First-principles data

| Formula | Space group | System | Method | Result | measured |
|---|---|---|---|---|---|
| PdO2F | #20 | (010)-plane biaxial strain: -1.5% | r2SCAN | lattice constant a 5.553 Å; lattice constant b 6.491 Å; lattice constant c 4.989 Å; density 5.814 g/cm³; mean distance to the nearest neighbour 1.670 Å; shortest distance from O to its first shell of neighbours 1.319 Å | - |
| Y3TiN (yttrium titanium nitride) | #221 | - | r2SCAN | lattice constant a 4.820 Å; density 4.871 g/cm³; mean distance to the nearest neighbour 2.610 Å | - |
| ilmenite-type LiNbO3 | - | - | HSE06 | lattice constant a 5.195 Å; lattice constant c 14.28 Å; density 4.415 g/cm³; mean distance to the nearest neighbour 1.931 Å; shortest distance from Nb to its first shell of neighbours 1.875 Å; longest distance from Nb to its first shell of neighbours 2.117 Å | a = 5.212, c = 14.356 Å (powder, Powder X-ray Rietveld refinement); LiNbO3 (trigonal, R3c): density 4.64 g/cm³ (X-ray density) |
| ScIn3AlN5 | Imm2 | - | HSE06 | lattice constant a 3.429 Å; lattice constant b 3.430 Å; lattice constant c 23.99 Å; density 5.724 g/cm³; mean distance to the nearest neighbour 2.074 Å; shortest distance from N to its first shell of neighbours 1.947 Å | - |
| Pt5Se8Te2 | #156 | - | r²SCAN+rVV10 | lattice constant a 3.808 Å; lattice constant c 25.93 Å; density 9.497 g/cm³; mean distance to the nearest neighbour 2.554 Å | - |
| Cd4Hg2SeTe5 | #8 | pressurized to 2 GPa | HSE06 | lattice constant a 16.76 Å; lattice constant b 4.526 Å; lattice constant c 10.78 Å; density 6.609 g/cm³; mean distance to the nearest neighbour 2.744 Å; shortest distance from Cd to its first shell of neighbours 2.637 Å | - |
| Ni-In compound Ni5In2 | #66 | (001)-plane biaxial strain: +1.5% | r2SCAN | lattice constant a 6.372 Å; lattice constant b 11.35 Å; lattice constant c 5.222 Å; density 9.201 g/cm³; mean distance to the nearest neighbour 2.490 Å; shortest distance from In to its first shell of neighbours 2.618 Å | - |
| SO2 | #41 | +1.6% [100] uniaxial strain | HSE06+D3 | lattice constant a 6.197 Å; lattice constant b 5.922 Å; density 1.854 g/cm³; mean distance to the nearest neighbour 1.423 Å; shortest distance from O to its first shell of neighbours 1.423 Å; longest distance from O to its first shell of neighbours 1.423 Å | SO2 (Aea2): a = 6.07, b = 5.94, c = 6.14 Å (143 K, diffraction, on the paper's own axes); unstrained SO2 (phase not stated): density 1.928 g/cm³ (82 K) |
| CuH | P63mc | -1.2% biaxial strain in the (0001) plane | PBEsol | lattice constant a 2.795 Å; lattice constant c 4.564 Å; density 6.942 g/cm³; mean distance to the nearest neighbour 1.709 Å; shortest distance from Cu to its first shell of neighbours 1.709 Å; longest distance from Cu to its first shell of neighbours 1.721 Å | unstrained CuH (P63mc): density 6.38 g/cm³ (298 K); unstrained CuH (wurtzite, P63mc): a = 2.893, c = 4.614 Å |
| RhNiZnGa | F-43m | - | r2SCAN | lattice constant a 5.869 Å; density 9.747 g/cm³; mean distance to the nearest neighbour 2.541 Å; shortest distance from Zn to its first shell of neighbours 2.541 Å; longest distance from Zn to its first shell of neighbours 2.541 Å | - |
| Cu2ZnGaTe4 (copper zinc gallium telluride) | #82 | - | r2SCAN | lattice constant a 5.993 Å; lattice constant c 12.00 Å; density 5.952 g/cm³; mean distance to the nearest neighbour 2.574 Å; shortest distance from Zn to its first shell of neighbours 2.635 Å; longest distance from Zn to its first shell of neighbours 2.635 Å | - |
| In5AlP4Sb2 | #156 | - | r2SCAN | lattice constant a 4.270 Å; lattice constant c 21.08 Å; density 4.831 g/cm³; mean distance to the nearest neighbour 2.571 Å | - |
| Sn2SiGe2 | Cm | - | r2SCAN | lattice constant a 21.97 Å; lattice constant b 4.223 Å; lattice constant c 5.979 Å; density 5.104 g/cm³; mean distance to the nearest neighbour 2.504 Å; β of the conventional cell 105.5 ° | - |
| CoNi3SiGe | P3m1 | - | r2SCAN | lattice constant a 3.905 Å; lattice constant c 4.988 Å; density 8.464 g/cm³; mean distance to the nearest neighbour 2.323 Å; shortest distance from Co to its first shell of neighbours 2.449 Å; longest distance from Co to its first shell of neighbours 2.626 Å | - |
| Fe2TeO6 | #136 | - | r2SCAN | lattice constant a 4.627 Å; lattice constant c 9.093 Å; density 5.720 g/cm³; mean distance to the nearest neighbour 1.942 Å | a = 4.601, c = 9.087 Å (trirutile) |
| Sn5STe4 | Imm2 | +3% biaxial strain in the (100) plane | r2SCAN | lattice constant a 4.330 Å; lattice constant b 32.25 Å; lattice constant c 4.735 Å; density 5.705 g/cm³; mean distance to the nearest neighbour 2.943 Å; shortest distance from Sn to its first shell of neighbours 2.714 Å | - |
| Hf2TaS2Se4 | #156 | -0.8% [0001] uniaxial strain | r²SCAN+rVV10 | lattice constant a 3.627 Å; lattice constant c 18.20 Å; density 7.353 g/cm³; mean distance to the nearest neighbour 2.585 Å; shortest distance from S to its first shell of neighbours 2.510 Å; longest distance from S to its first shell of neighbours 2.525 Å | - |
| Sc5HfN5 (scandium hafnium nitride) | #12 | pressurized to 3 GPa | r2SCAN | lattice constant a 10.06 Å; lattice constant b 4.479 Å; lattice constant c 6.347 Å; density 5.796 g/cm³; mean distance to the nearest neighbour 2.202 Å; shortest distance from Hf to its first shell of neighbours 2.230 Å | - |
| HfSe2 (hafnium selenide) | #62 | - | r²SCAN+D3(BJ) | lattice constant a 7.110 Å; lattice constant b 4.000 Å; lattice constant c 8.601 Å; density 9.136 g/cm³; mean distance to the nearest neighbour 2.751 Å; shortest distance from Hf to another atom 2.726 Å | HfSe2 (P-3m1): density 7.46 g/cm³ |
| WSb2 (tungsten antimonide) | #58 | - | r2SCAN | lattice constant a 6.470 Å; lattice constant b 7.035 Å; lattice constant c 3.035 Å; density 10.27 g/cm³; mean distance to the nearest neighbour 2.769 Å; shortest distance from W to another atom 2.769 Å | - |
| In2Ga5As6Sb | #160 | - | r2SCAN | lattice constant a 4.146 Å; lattice constant c 71.26 Å; density 5.397 g/cm³; mean distance to the nearest neighbour 2.486 Å | - |
| YScO3 | Pnma | - | r2SCAN | lattice constant a 5.724 Å; lattice constant b 7.926 Å; lattice constant c 5.429 Å; density 4.904 g/cm³; mean distance to the nearest neighbour 2.121 Å; shortest distance from Sc to its first shell of neighbours 2.084 Å | density 4.931 g/cm³ (perovskite, from unit-cell volume) |
| Pb2FeBiO6 (lead iron bismuth oxide) | #225 | - | r2SCAN | lattice constant a 8.150 Å; density 9.513 g/cm³; mean distance to the nearest neighbour 2.175 Å | - |
| RbKBrI | #123 | (110)-plane biaxial strain: +0.8% | PBEsol | lattice constant a 4.907 Å; lattice constant c 7.090 Å; density 3.223 g/cm³; mean distance to the nearest neighbour 3.453 Å; shortest distance from K to its first shell of neighbours 3.453 Å; longest distance from K to its first shell of neighbours 3.545 Å | - |
| Mn-Rh-In compound MnRh2In | #123 | - | r2SCAN | lattice constant a 3.130 Å; lattice constant c 6.226 Å; density 10.22 g/cm³; mean distance to the nearest neighbour 2.686 Å; shortest distance from In to its first shell of neighbours 2.747 Å; longest distance from In to its first shell of neighbours 3.130 Å | - |
| Mg2ZrTaN4 | P2/m | - | r2SCAN | lattice constant a 5.428 Å; lattice constant b 3.123 Å; lattice constant c 5.439 Å; density 7.190 g/cm³; mean distance to the nearest neighbour 2.183 Å | - |
| monoclinic benzene (C6H6) | #14 | pressurized to 1 GPa | HSE06+D3 | lattice constant a 5.473 Å; lattice constant b 5.418 Å; lattice constant c 7.562 Å; density 1.234 g/cm³; mean distance to the nearest neighbour 1.082 Å; shortest distance from C to its first shell of neighbours 1.082 Å | - |
| Mo-Ru compound MoRu2 | #12 | +3% [100] uniaxial strain | r2SCAN | lattice constant a 10.27 Å; lattice constant b 2.710 Å; lattice constant c 6.413 Å; density 11.46 g/cm³; mean distance to the nearest neighbour 2.657 Å; shortest distance from Ru to its first shell of neighbours 2.640 Å | - |
| SnPtS3Te | #156 | +1.6% [11-20] uniaxial strain | r²SCAN+rVV10 | lattice constant a 3.687 Å; lattice constant c 11.63 Å; density 6.449 g/cm³; mean distance to the nearest neighbour 2.548 Å; shortest distance from Pt to its first shell of neighbours 2.416 Å; longest distance from Pt to its first shell of neighbours 2.438 Å | - |
| Ge2H4O2SSe | Pc | at 1 GPa | HSE06+D3 | lattice constant a 5.563 Å; lattice constant b 6.193 Å; lattice constant c 8.610 Å; density 3.451 g/cm³; mean distance to the nearest neighbour 1.605 Å; shortest distance from H to its first shell of neighbours 1.507 Å | - |
| NaNbWO6 | P-421m | +1% biaxial strain in the (001) plane | HSE06 | lattice constant a 4.785 Å; lattice constant c 9.887 Å; density 5.805 g/cm³; mean distance to the nearest neighbour 1.911 Å; shortest distance from Nb to its first shell of neighbours 1.888 Å; longest distance from Nb to its first shell of neighbours 2.059 Å | - |
| Ti-W-Ru compound Ti5WRu4 | #123 | pressurized to 2 GPa | r2SCAN | lattice constant a 3.069 Å; lattice constant c 15.54 Å; density 9.388 g/cm³; mean distance to the nearest neighbour 2.657 Å; shortest distance from W to its first shell of neighbours 2.717 Å; longest distance from W to its first shell of neighbours 3.195 Å | - |